Q: What does PET-OMat-S (machine-learned potential) give for orthorhombic Tb2Co2Al [#71]?
A: The cell volume per atom is 18.6 A^3/atom.

Q: What does r²SCAN give for tetragonal SrAgAl5Ga [#99]?
A: The cell volume per atom is 20.2 A^3/atom.

Q: What does PET-MAD-S 1.6 (machine-learned potential) give for monoclinic BeCuSeTe [#9]?
A: The cell volume per atom is 21.2 A^3/atom.

Q: What does HSE06 give for tetragonal SnO2 [#141]?
A: The cell volume per atom is 28.5 A^3/atom.
When SnO2 (P42/mnm) is measured, the volume is 11.97 Å³/atom (diffraction).

Task: estimate the r²SCAN result for tetragonal TaVPd2 [#99].
Answer: cell volume per atom 15.4 A^3/atom

Q: What does rigid-ion Morse (force field) give for tetragonal Li2MgTiO4 [#119]?
A: The cell volume per atom is 9.3 A^3/atom.

Q: What does MS-PBEl give for monoclinic K2PtSe2 [#12]?
A: The cell volume per atom is 28.4 A^3/atom.

Task: estimate the PBEsol result for trigonal CaMg5P4 [#164].
Answer: cell volume per atom 20.2 A^3/atom

Q: What does PET-OMAD-S (machine-learned potential) give for monoclinic NbV3Mo2Al2 [#5]?
A: The cell volume per atom is 14.4 A^3/atom.

Q: What does PET-MAD-S 1.6 (machine-learned potential) give for cubic Tl2GeF6 [#225]?
A: The cell volume per atom is 17.3 A^3/atom.

Q: What does r²SCAN give for tetragonal RuIrO4 [#109]?
A: The cell volume per atom is 10.5 A^3/atom.

Task: estimate the SevenNet-l3i5 (machine-learned potential) result for orthorhombic NaCu3ZrSe2S2 [#35].
Answer: cell volume per atom 22.2 A^3/atom